At the MEAM (force field) level, wurtzite AlN in P63mc (at 15 GPa) shows an average volume per atom of 10 Å^3/atom. Measurements on AlN (P63mc) at ambient pressure find a volume of 10.43 Å³/atom (diffraction).
At the PET-OMat-S (machine-learned potential) level, CaCuO2 in P4/mmm (-1% biaxial strain in the (100) plane) shows an average volume per atom of 12 Å^3/atom.
According to GGA-PBEsol, MoPt in Pmma (+0.75% biaxial strain in the (010) plane) has an average volume per atom of 15 Å^3/atom.
At the r²SCAN+D3(BJ) level, Mg2Si in Fm-3m (-2.4% biaxial strain in the (001) plane) shows an average volume per atom of 20 Å^3/atom. In the lab, unstrained Mg2Si (Fm-3m) shows a volume of 21.34 Å³/atom (diffraction).